## rhombohedral ordered Cs$_{0.5}$K$_{0.5}$Pt$_{2}$Se$_{3}$ (R3m)
DFT-HSE06 results
calculated band gap E$_{g}$: 1.72 eV

## Zr$_{3}$Al, (111) surface slab, approximately 8 Å thick, with Cd on the outermost Al sites
DFT-PBEsol results
calculated band gap E$_{g}$: 0.00 eV

## trigonal Ge$_{2}$Sc$_{2}$Se$_{5}$ (P-3m1), isolated sheet, thickness 1 layer
DFT-HSE06 results
remark: doubtful: the k-points may have missed a band edge, or a crossing of bands
calculated band gap E$_{g}$: 1.34 eV

## orthorhombic ordered Cd$_{0.5}$Zn$_{0.5}$S$_{0.5}$Se$_{0.5}$ (010) surface (Pmc2$_{1}$), 7.0 Å slab
DFT (LDA) results
calculated band gap E$_{g}$: 1.85 eV
experimental value: Cd0.5Zn0.5S0.5Se0.5 (wurtzite, P63mc): band gap 2.43 eV (film, 300 K, optical transmission)

## hexagonal TaW$_{2}$N$_{3}$ (10-10) surface (P-62m), 12.9 Å slab
DFT-PBEsol results
calculated band gap E$_{g}$: 0.00 eV

## rhombohedral ordered W$_{0.8}$Mo$_{0.2}$ (0001) surface (R-3m), 9.1 Å slab
PW91 results
calculated band gap E$_{g}$: 0.00 eV

## orthorhombic Fe$_{2}$Si (Fmmm)
DFT-PBEsol results
calculated band gap E$_{g}$: 0.00 eV

## tetragonal ordered LiAl$_{0.5}$Ga$_{0.5}$I$_{4}$ (I-42m)
HSE06+D3(BJ) results
calculated band gap E$_{g}$: 0.34 eV

## Ti4S4Te3Se, sheet
DFT-PBE results
calculated band gap E$_{g}$: 0.00 eV

## rhombohedral BeCdSSe (11-20) surface (R3m), 3.9 Å slab
DFT-PBE results
calculated band gap E$_{g}$: 2.82 eV

## Li2CaSiO4 (I-42m), (100) surface, 5.0 Å film
DFT-r2SCAN results
calculated band gap E$_{g}$: 4.02 eV

## trigonal In$_{6}$As$_{3}$SbP$_{2}$ (10-10) surface (P31m), 12.9 Å slab
DFT-PBEsol results
calculated band gap E$_{g}$: 0.83 eV